Calculated properties

## Zn₂HgCdS₄ in R3m, rhombohedral, under uniaxial strain of -3% in the [112̄0] direction
MACE-MPA-0 (machine-learned potential) results
average volume per atom: 23.1 Å3/atom

## CaSrO₂ in R3̄m, rhombohedral
r²SCAN results
average volume per atom: 15.5 Å3/atom

## Ge₃Si₄C₇ in R3m, rhombohedral
MACE-MPA-0 (machine-learned potential) results
average volume per atom: 11.3 Å3/atom

## SnAg₃ in Pmm2, orthorhombic
GGA-PBEsol results
average volume per atom: 18.4 Å3/atom
experiment: SnAg3 (Pmmn): volume = 18.49 Å³/atom (diffraction)